Calculated properties

With DFT-r2SCAN, we obtain for Y2Pd9Ag in P4/mmm a volume of 16.6 Å3/atom.
Calculations on Ga₄Zn₃IrLa₂ in P4̄m2 with DFT-r2SCAN yield a volume of 19.3 Å3/atom.
With DFT-r2SCAN, we obtain for Pt₃RuNi₂ in Cmmm a volume of 13.6 Å3/atom.
With DFT-r2SCAN, we obtain for Y2Pd2Cu in Immm a volume of 20.1 Å3/atom.
With DFT-r2SCAN, we obtain for Ag₂Gd₂SeS₃ in Cm a volume of 23.1 Å3/atom.
Calculations on AlPd₆Sc₅ in Immm with DFT-r2SCAN yield a volume of 17.2 Å3/atom.
Calculations on Pd2PtPb in P4/mmm with DFT-r2SCAN yield a volume of 16.9 Å3/atom.
With r²SCAN+rVV10, we obtain for C₇H₂F₅NO in P2₁/c a volume of 10.9 Å3/atom.
In the lab, Be3Mg2K2F12 (P213) shows a volume of 12.67 Å³/atom (diffraction). Calculations on langbeinite-type Be₃Mg₂K₂F₁₂ with DFT-r2SCAN yield a volume of 12.6 Å3/atom.
Calculations on LiEuF4 in I41/a with DFT-r2SCAN yield a volume of 12.5 Å3/atom.
With DFT-r2SCAN, we obtain for Ga₃CuY₄ in P4/mmm a volume of 22.3 Å3/atom.
With DFT-r2SCAN, we obtain for LaAg2F8 in I422 a volume of 16.0 Å3/atom.